Simulation summary

NaSr in Cmcm, No. 63 by PBE → theoretical density 1.97 g/cc, energy relative to the most stable decomposition products 34 meV per atom, cohesive energy of the solid 1.32 eV/atom, D(EF) 0.79 per eV per atom
K2Cu2TiSe4 in P42/mcm, No. 132 by HSE06 → calculated smallest direct gap 2.31 eV
Au3SBr in Pmma by DD-r²SCANH with spin-orbit coupling → energy by which the lowest direct gap exceeds the band gap with the DD-r2SCANH functional 0.38 eV
Rb2Sr2W2O9 in P-3m1 by r²SCANh → magnetization M 0.00 μB/atom
Lu2AlO4Br in Cmcm, No. 63 by PBE → theoretical density 7.53 g/cc, energy relative to the most stable decomposition products 101 meV per atom, cohesive energy of the solid 6.22 eV/atom
NaLi2In3Sn3 in Imm2, No. 44 by r2SCAN → theoretical density 5.16 g/cc, cohesive energy of the solid 2.63 eV/atom, D(EF) 0.026 per eV per atom
phosphorus in Imma, No. 74 by PBE → magnetization M 0.00 μB/atom
Na6MnTe4 in P63mc, double counting: following, kelvin: 600 by PBEsol+DMFT at 600 K → share of the density of states projected onto magnetic ions at the poorer edge of that gap 1 %
tetragonal double perovskite Sr2CdWO6 in I4/m by PBE0 → calculated E_gap 5.48 eV
MnNiAs in R3m by r2SCAN → magnetization M 1.36 μB/atom
LiLuBr2Cl2 in P2/c, No. 13 by HSE06 → calculated E_gap 5.15 eV
CsScTe2 in I-42d, No. 122 by r²SCANh → E_f -1.39 eV/atom
Fe3Cr8S16 in I-42d by r2SCAN → theoretical density 3.72 g/cc, energy relative to the most stable decomposition products -1 meV per atom, cohesive energy of the solid 4.23 eV/atom
LiCu2O2 in Cmcm, No. 63 by r2SCAN → maximum on-site magnetic moment 0.46 Bohr magnetons, μ_0M_s 0.00 T, magnitude of the spin polarization at the Fermi level 0.0 %, FM stabilisation energy against the most favourable competing order -58 meV per magnetic atom; vs experiment: LiCu2O2 (orthorhombic, Pnma): ordered moment = 0.85 μB (for Cu, NMR and neutron diffraction)
V3NF5 in Pmn21, No. 31 by r2SCAN → calculated E_gap 0.85 eV
potassium fluorohafnate in P4/mnc, No. 128 by r²SCAN+rVV10 → volume 17.3 Å³/atom
FeMoO4(OH) in C2/c, No. 15 by r²SCAN+U → magnetization M 0.00 μB/atom
M'-lutetium tantalate in P2/c, No. 13 by an optimally tuned hybrid (PBE-based) → tuned short-range exact-exchange mixing parameter 25.8 %, spread of the Wannier function used for tuning 1.10 Å²
NiAs-type titanium monoselenide in P63/mmc, No. 194 by r2SCAN → magnetization M 0.00 μB/atom
LiAgF4 in C2/m, No. 12 by AFQMC on cohesion (against r²SCAN) → AFQMC correction to the cohesive energy -0.16 eV/atom
Mn5AlGe2 in Cmcm, No. 63 by r2SCAN → calculated E_gap 0.00 eV
LiTaTeO6 in P21, No. 4 by r2SCAN → volume 11.3 Å³/atom
V3Os5Si in R-3, No. 148 by r2SCAN → E_f -0.33 eV/atom
NbV3O6 in R3, No. 146 by r²SCAN+U → volume 10.7 Å³/atom
NaMgN in P4/nmm by r²SCAN+rVV10 → theoretical density 2.53 g/cc, energy relative to the most stable decomposition products 88 meV per atom, cohesive energy of the solid 3.06 eV/atom
ZnZr2N2Cl4 in Pmm2 by HSE06 → calculated E_gap 3.09 eV
Sr3Sc2O5Se in P4/mmm, No. 123 by r2SCAN → E_f -3.27 eV/atom
K4Tl2SCl4 in P4/mnc, No. 128 by r²SCAN+rVV10 → magnetization M 0.00 μB/atom
PaOClF2 in Pnma, No. 62 by r²SCAN+rVV10 → theoretical density 5.54 g/cc, cohesive energy of the solid 6.08 eV/atom
LiTaCoGa in F-43m, No. 216 by PBE → maximum on-site magnetic moment 0.52 Bohr magnetons, μ_0M_s 0.00 T, magnitude of the spin polarization at the Fermi level 0.0 %, FM stabilisation energy against the most favourable competing order -6.8 meV per magnetic atom
FeAu(CN)3 in P21/m, No. 11, double counting: following, kelvin: 600 by PBEsol+DMFT at 600 K → magnetic-ion share of the DMFT DOS at the gap edge where that share is smaller (0 if gapless or if a wide band sets the gap) 19 %
KOH·2H2O in Pmc21, No. 26 by r²SCAN+rVV10 → magnetization M 0.00 μB/atom